Computed values

When Tc$_3$Ni in Pm$\bar{3}$m is calculated with DFT-r2SCAN, the calculated band gap is 0.0 eV.
When Si$_3$Ge$_3$N$_8$ in R$\bar{3}$m is calculated with PET-MAD-S 1.6 (machine-learned potential), the polycrystalline shear modulus in the Voigt-Reuss-Hill approximation is 215.8 GPa, the Hill Young's modulus E$_H$ is 515.1 GPa, the maximum zone-centre vibrational frequency of the computational cell is 913.1 1/cm and the mixing energy relative to Ge$_3$N$_4$ and Si$_3$N$_4$ in the Fd$\bar{3}$m structure is 62.36 meV per atom.
We ran PET-OMat-S (machine-learned potential) on 2H-barium cobaltite in P6$_3$/mmc and found that its volume per atom is 14 Å³ per atom. As measured, BaCoO3 (P-6m2) has a volume of 13.11 Å³/atom (diffraction).
When Rb3Cr2Cl9 in P63/mmc is calculated with PBEsol+U, the largest single-site spin moment (m$_{max}$) is 2.979 μB.
We ran DFT-PBE on a neutral Rh-on-Al antisite (site 3 of 5) in RhAl5 in Amm2 (36-atom cell, Rh-rich) (remark: doubtful: it includes the strain energy of another functional's geometry) and found that its formation energy E$_f$ is -2.5 eV.
We ran RPBE on the (11-20) surface of CuPt-ordered In2AsSb in R3m (4.5 Å film) and found that its surface energy γ is 0.2 J m⁻².
When the Na$_2$LiGaAs$_2$(110) surface in Cmce (film thickness 13.9 Å) is calculated with PBE0@PBE, the calculated band gap is 2.0 eV.
When the (111) face of cobalt (Co) in Fd$\bar{3}$m (film thickness 9.4 Å) is calculated with MEAM (force field), the surface energy γ is 1.9 J m⁻². Experimentally, Co (Fm-3m) has a mean surface energy of 2.282 J/m² (high temperature, near melting point).
When Cs$_2$Pt$_3$S$_4$ in Fmmm is calculated with PBE0@PBE, the calculated band gap is 3.4 eV.
When P$_{S}$ in MoSSe in P$\bar{6}$m2 (site fraction 1/8) is calculated with PBE+D3(BJ), the calculated widest gap in the density of states around E$_F$ is 0.418 eV and the calculated highest occupied to lowest unoccupied eigenvalue gap is 0.000 eV. In experiments on MoSSe (P3m1), the optical gap is 1.68 eV (film, 1 layer, photoluminescence).
When a sheet of TiPtSe2Te2 is calculated with DFT (LDA) (remark: doubtful), the conduction band minimum below the vacuum level is 4.8 eV.
When AlIn$_2$GaAs$_2$Sb$_2$ in Pmm2 is calculated with DFT-PBEsol, the calculated highest occupied to lowest unoccupied eigenvalue gap is 0.000 eV.
When the Ru_{Mo} defect in Nb2MoCN2 in #187 (substitution level 1/4) is calculated with DFT-r2SCAN, the near-Fermi-level density of states (DOS, window half-width ≈ 0.4 eV) is 0.367 states/eV per atom.
When Ca substituting for Mg in MgMnTe2 in P-4m2 (1 in 8) is calculated with DFT-PBE, the energy of substitution is -0.9 eV.
We ran GLLB-SC on beta-gallium(II) selenide in P6$_3$/mmc and found that its hole effective mass (harmonic mean over directions) is 0.324 m0. As measured, GaSe (P63/mmc) has a hole mass of 0.2 m_e (hexagonal, along c).
We ran optB88-vdW on a sheet of TaPtAs$_2$Br$_2$ in Pm (1 layer thick) (remark: doubtful: it includes the strain energy of another functional's geometry) and found that its E$_{form}$ is -0.3 eV per atom.
We ran DFT-r2SCAN on the (10$\bar{1}$0) face of hafnium mononitride (HfN) in P6$_3$/mmc (film thickness 13.6 Å) and found that its E$_{vac}$ − E$_F$ is 3.9 eV. In the lab, HfN (Fm-3m) shows a work function of 3.7 eV.
When the Li$_2$FCl(11$\bar{2}$0) surface in P3m1 (film thickness 7.1 Å) is calculated with SevenNet-0 (machine-learned potential), the surface energy γ is 0.1 J m⁻².
We ran DFT-PBE on the (100) surface of Ta2O5 in Cmmm (3.9 Å film) and found that its calculated min. direct gap is 3.081 eV. Experiment gives bulk Ta2O5 (Amm2) a band gap of 4.0 eV (powder, diffuse reflectance).
When TiGe$_2$O$_6$ in C2/c is calculated with vdW-DF-C09, the hole effective mass (harmonic mean over directions) is 2.108 m0.
We ran optB86b-vdW on the FeTeS(100) surface in Pmn2$_1$ (film thickness 7.2 Å) (remark: doubtful: it includes the strain energy of another functional's geometry) and found that its surface energy γ is 1.3 J m⁻².
We ran PET-OMat-S (machine-learned potential) on AlGa5PAs2Sb3 in Pm and found that its volume per atom is 26 Å³ per atom.
We ran PET-OMAD-S (machine-learned potential) on TaMo$_3$N$_4$ in P$\bar{3}$m1 and found that its E$_{form}$ is -0.7 eV per atom.
When the PdZnAl$_4$(11$\bar{2}$0) surface in R$\bar{3}$m (film thickness 6.2 Å) is calculated with DFT-PBEsol, the E$_{vac}$ − E$_F$ is 4.5 eV.